crystal	symmetry	system	measured	functional	remark	result
Si10GeCSn8	P1	-	-	GGA-PBE	-	mean separation ⟨d⟩ between carbon and its 4 closest neighbors 2.138 angstrom
HfNbAlC	P-3m1	(10-10) face, 8.3-Å-thick slab	-	GGA-PBE	-	γ_surf 2.5 J m⁻²
HfPtSi2	Pmc21	(010) face, 20.4-Å-thick slab	-	GGA-PBEsol	-	calculated band gap 0.0 eV
Zn2SnSiN4	Pc	-	-	GGA-PBEsol	-	mean separation ⟨d⟩ between tin and its 4 closest neighbors 2.035 angstrom
beta-Ge3N4	P63/m	(0001) surface, 7.8 Å film	-	GGA-PBEsol	-	calculated band gap 0.7 eV
BaTi2As2O	P4/mmm	substitutional P impurity at the O site (PO), on 1 of 4 sublattice sites	-	BLYP	-	DOS within ~0.4 eV of E_F 0.691 states/eV per atom
CaH2O2	-	substitutional F impurity at the O site (FO) in a sheet, 12.5% F doping	-	HSE06@PBE	doubtful	ionisation energy 7.0 eV
Sc2InAlN4	C2/m	-	-	PET-OMAD-S (machine-learned potential)	-	V/N 11 A^3/atom
ordered Ga1.5Al0.5O3	Cm	substitutional N impurity at the O site (NO) (site 2 of 6), on 1 of 18 sublattice sites	Ga1.5Al0.5O3 (alloy, monoclinic beta, C2/m): band gap 5.15 eV (film, XPS energy loss onset)	GGA-PBE	-	calculated maximum gap around the Fermi energy 1.470 eV; calculated gap between the highest occupied and lowest unoccupied levels 1.470 eV
β-gallium oxide	C2/m	(100) face, 11.9-Å-thick slab	electron affinity 4 eV (single crystal, (100) face, photoemission spectroscopy)	LDA	-	electron affinity (EA) 5.2 eV
tungsten diarsenide	C2/m	-	-	WC	-	DOS within ~0.2 eV of E_F 0.402 states/eV per atom
CdHgZnS3	Cm	-	-	PBE+D3	-	calculated band gap 0.8 eV
Nb2Cd3P4	P-43m	substitutional Ag impurity at the Cd site (AgCd), on 1 of 12 sublattice sites	-	r²SCAN	-	unit-cell edge length a 5.828 angstrom; doped-site bond distance d_avg, averaged over the 4 nearest neighbours 2.462 angstrom; relative change in mean atomic volume -0.519 %
NaCl-type scandium monocarbide	-	(001) face, 4.6-Å-thick slab	-	BLYP	-	DOS within ~0.2 eV of E_F 1.247 states/eV per atom
ZrSn2Se6	-	sheet	-	r²SCAN	-	average nearest-neighbor distance ⟨d_NN⟩ 2.703 angstrom; distance between the outermost atomic planes 3.174 angstrom; unit-cell edge length a 3.824 angstrom; b 20.02 angstrom; mean separation ⟨d⟩ between selenium and its 3 closest neighbors 2.717 angstrom
CuBiOTe	P4/nmm	(100) surface, 6.1 Å film	-	GGA-PBE	doubtful	DOS within ~0.2 eV of E_F 0.160 states/eV per atom